Calculated properties

1. CuSbS2 (Pnma), +3.6% shear strain between [100] and [001]: LDA computed minimum direct band gap 0.845 eV; vs expt.: unstrained CuSbS2 (orthorhombic chalcostibite, Pnma): smallest direct gap = 1.41 eV (powder, UV-VIS-NIR diffuse reflectance)
2. rhombohedral BiAlO$_{3}$ (R3c, No. 161), p = 2.5 GPa, P1 before relaxation: PBE0@PBE computed band gap 4.86 eV
3. YGa$_{2}$N$_{3}$ (P$\bar{3}$m1, No. 164): PBE B$_{0}$ 176 GPa
4. half-Heusler TaFeSb: PBE average electron effective mass 0.35 m_e
5. L12 TiPd$_{3}$, cell parameters taken from TiZn$_{3}$: MACE-MPA-0 (machine-learned potential) B$_{0}$ 190 GPa
6. BaNCSCl (P2$_{1}$/m, No. 11), [010] axis strained uniaxially by +1.5%: PBE a-axis lattice constant 5.877 angstrom, unit-cell edge length b 4.716 angstrom, lattice constant c 8.883 angstrom, density 3.151 g/cm³, avg. NN distance r$_{NN}$ 2.017 angstrom, min. Ba–1NN distance 2.889 angstrom; vs expt.: BaNCSCl (P21/m): a = 5.886, b = 4.658, c = 8.644 Å (single crystal, single-crystal X-ray diffraction, on the paper's own axes)
7. thulium nickel borocarbide (I4/mmm, No. 139): SevenNet-l3i5 (machine-learned potential) average volume per atom 10.7 Å³/atom
8. GaAl$_{6}$N$_{7}$ (R3m, No. 160), (0001) plane strained biaxially by -3%: LDA average electron effective mass 0.37 m_e